{"formula": "α-Cd3As2", "sg": "I4_1/acd, No. 142", "xc": "SCAN", "lattice constant a [Å]": 12.671, "lattice constant c [Å]": 25.563, "expt.": "a = 12.67, c = 25.48 Å (α, body-centered tetragonal, single crystal, X-ray Weissenberg photographs)"}
{"formula": "dolomite CaMgC2O6", "sg": "R-3, No. 148", "xc": "SCAN", "lattice constant a [Å]": 4.794, "lattice constant c [Å]": 15.867, "expt.": "a = 4.808, c = 16.01 Å (dolomite)"}
{"formula": "chalcopyrite AlAgS2", "sg": "I-42d, No. 122", "xc": "vdW-DF2", "lattice constant a [Å]": 5.931, "lattice constant c [Å]": 10.537, "expt.": "a = 5.707, c = 10.28 Å (chalcopyrite, 298 K)"}
{"formula": "B33 NiZr", "sg": "Cmcm, No. 63", "xc": "HSE", "lattice constant a [Å]": 3.226, "lattice constant b [Å]": 10.051, "lattice constant c [Å]": 4.056, "expt.": "a = 3.268, c = 4.101 Å (on the paper's own axes)"}
{"formula": "Au2Y", "sg": "I4/mmm, No. 139", "xc": "r²SCAN", "lattice constant a [Å]": 3.727, "lattice constant c [Å]": 9.014, "expt.": "a = 3.691, c = 8.959 Å (MoSi2 type)"}
{"formula": "antifluorite SnMg2", "sg": "Fm-3m, No. 225", "xc": "HSE06+D3", "lattice constant a [Å]": 6.640, "expt.": "a = 6.76 Å (cF12)"}
{"formula": "LaB4", "sg": "P4/mbm", "xc": "GGA-PBEsol", "lattice constant a [Å]": 7.265, "lattice constant c [Å]": 4.152, "expt.": "a = 7.323, c = 4.181 Å (tetragonal)"}
{"formula": "tetragonal Mn2B", "sg": "I4/mcm", "xc": "r²SCAN", "lattice constant a [Å]": 5.097, "lattice constant c [Å]": 4.229, "expt.": "a = 5.149, c = 4.209 Å (tetragonal)"}
{"formula": "YCl3", "sg": "C2/m, No. 12", "xc": "BEEF-vdW", "lattice constant a [Å]": 6.972, "lattice constant b [Å]": 12.056, "lattice constant c [Å]": 6.657, "cell angle β [degrees]": 110.60, "expt.": "a = 6.92, b = 11.94, c = 6.44 Å (diffraction, on the paper's own axes)"}
{"formula": "In2Li2GeS6", "sg": "Cc, No. 9", "xc": "revPBE+D3", "lattice constant a [Å]": 12.035, "lattice constant b [Å]": 6.914, "lattice constant c [Å]": 12.064, "cell angle β [degrees]": 110.90, "expt.": "a = 12.165, b = 7.084, c = 12.131 Å (single crystal, 296 K, single-crystal diffraction, on the paper's own axes)"}
{"formula": "BaMgF4", "sg": "Cmc21", "xc": "AM05", "lattice constant a [Å]": 4.105, "lattice constant b [Å]": 14.757, "lattice constant c [Å]": 5.866, "expt.": "a = 4.129, b = 14.513, c = 5.818 Å (295 K, powder X-ray diffraction, on the paper's own axes)"}
{"formula": "chalcopyrite SnZnP2", "xc": "r2SCAN+D4", "lattice constant a [Å]": 5.631, "lattice constant c [Å]": 11.280, "expt.": "a = 5.651 Å"}
{"formula": "karrooite (Ti2MgO5)", "sg": "Cmcm, No. 63", "xc": "HSEsol", "lattice constant a [Å]": 3.699, "lattice constant b [Å]": 9.635, "lattice constant c [Å]": 9.921, "expt.": "a = 3.745, b = 9.728, c = 9.99 Å (diffraction, on the paper's own axes)"}
{"formula": "rhombohedral CrBr3", "xc": "r2SCAN+U+rVV10", "lattice constant a [Å]": 6.340, "lattice constant c [Å]": 18.343, "expt.": "a = 6.26, c = 18.2 Å (hexagonal cell)"}
{"formula": "α-GaAgO2", "xc": "r2SCAN0", "lattice constant a [Å]": 2.968, "lattice constant c [Å]": 18.495, "expt.": "a = 2.989, c = 18.534 Å (3-layer polytype, powder)"}
{"formula": "CoCO3", "sg": "R-3c", "xc": "rVV10", "lattice constant a [Å]": 4.699, "lattice constant c [Å]": 14.911, "expt.": "a = 4.662, c = 14.955 Å (powder, X-ray diffraction)"}